We ran MACE-MPA-0 (machine-learned potential) on zinc-blende ZnS (space group F$\bar{4}$3m) (+2% biaxial strain in the (001) plane) and found that its volume is 20.5 Å³/atom. Measurements on unstrained ZnS (F-43m) find a volume of 20.51 Å³/atom (diffraction).
We ran DFT-PBEsol on zinc-blende AlAs and found that its volume is 22.9 Å³/atom. Experimentally, it has a volume of 22.67 Å³/atom (diffraction).
When NaNCO (space group R3m) (at 7.5 GPa) is calculated with PET-MAD-S 1.6 (machine-learned potential), the volume is 11.5 Å³/atom. In the lab, NaNCO (R3m) at ambient pressure shows a volume of 13.93 Å³/atom (diffraction).
When MgZnSn (space group F-43m) is calculated with TPSS, the volume is 21.8 Å³/atom.
We ran DFT-PBEsol on tetragonal ZnF$_2$ (at 9 GPa) and found that its volume is 10.8 Å³/atom. In the lab, ZnF2 (P42/mnm) at ambient pressure shows a volume of 11.55 Å³/atom (diffraction).
We ran DFT-r2SCAN on lonsdaleite (C) (space group P6$_3$/mmc) and found that its volume is 5.7 Å³/atom. In experiments on it, the volume is 5.56 Å³/atom (diffraction).
When zinc-blende ZnSe (space group F$\bar{4}$3m) (+0.75% biaxial strain in the (001) plane) is calculated with DFT-PBE, the volume is 23.6 Å³/atom. Experimentally, unstrained ZnSe (F-43m) has a volume of 22.76 Å³/atom (diffraction).
When hcp Y (space group P6$_3$/mmc) (at 1 GPa) is calculated with SCAN, the volume is 32.5 Å³/atom. When Y (P63/mmc) at ambient pressure is measured, the volume is 33.79 Å³/atom (diffraction).
When zinc-blende CdS (space group F$\bar{4}$3m) is calculated with DFT-PBE, the volume is 25.9 Å³/atom. Experiment gives it a volume of 24.81 Å³/atom (diffraction).
We ran DFT-PBEsol on iodargyrite (AgI) (at 1 GPa) and found that its volume is 32.6 Å³/atom. When AgI (P63mc) at ambient pressure is measured, the volume is 34.03 Å³/atom (diffraction).
We ran DFT-r2SCAN on MoP (molybdenum phosphide) (space group P$\bar{6}$m2) and found that its volume is 14.4 Å³/atom. Experiment gives it a volume of 14.35 Å³/atom (diffraction).
When B1 YS is calculated with DFT (LDA), the volume is 19.9 Å³/atom. In the lab, YS (Fm-3m) shows a volume of 20.65 Å³/atom (diffraction).
We ran DFT-PBEsol on zircon-type YAsO$_4$ (space group I4$_1$/amd) and found that its volume is 13.1 Å³/atom. As measured, it has a volume of 12.40 Å³/atom (diffraction).
When Lu$_3$TiN$_4$ (lutetium titanium nitride) (space group Pm$\bar{3}$m) is calculated with DFT-PBEsol, the volume is 12.1 Å³/atom.
We ran PET-MAD-S 1.6 (machine-learned potential) on gamma-CuTi-type ZrAg and found that its volume is 20.1 Å³/atom. In experiments on it, the volume is 19.85 Å³/atom (diffraction).
We ran DFT-PBEsol on hexagonal InGaO$_3$ (at 3 GPa) and found that its volume is 11.4 Å³/atom. Measurements on InGaO3 (P63/mmc) at ambient pressure find a volume of 11.42 Å³/atom (diffraction).
When Nb$_2$CSi (space group P$\bar{6}$m2) is calculated with PET-OMAD-S (machine-learned potential), the volume is 13.6 Å³/atom.
When zinc-blende InP (space group F-43m) (+0.75% biaxial strain in the (001) plane) is calculated with Vashishta (force field), the volume is 25.4 Å³/atom. Measurements on unstrained InP (F-43m) find a volume of 25.41 Å³/atom (diffraction).
When GaBr$_3$ (gallium bromide) (space group R$\bar{3}$c) is calculated with PET-OMAD-S (machine-learned potential), the volume is 25.6 Å³/atom. Experiment gives GaBr3 (P21/c) a volume of 32.76 Å³/atom (diffraction).
When zinc-blende CdTe (space group F$\bar{4}$3m) is calculated with DFT-r2SCAN, the volume is 35.3 Å³/atom. In the lab, CdTe (F-43m) shows a volume of 34.01 Å³/atom (diffraction).
We ran DFT-PBEsol on CrB-type NbB and found that its volume is 11.2 Å³/atom. In experiments on it, the volume is 11.39 Å³/atom (diffraction).
When NbRh$_2$Al intermetallic (space group P4/mmm) is calculated with DFT-PBEsol, the volume is 14.2 Å³/atom.
We ran DFT-PBEsol on rhombohedral perovskite KNbO$_3$ and found that its volume is 12.8 Å³/atom. In experiments on KNbO3 (P4mm), the volume is 12.98 Å³/atom (diffraction).
When PtRu3 (space group Pmmm) is calculated with DFT-PBEsol, the volume is 13.7 Å³/atom.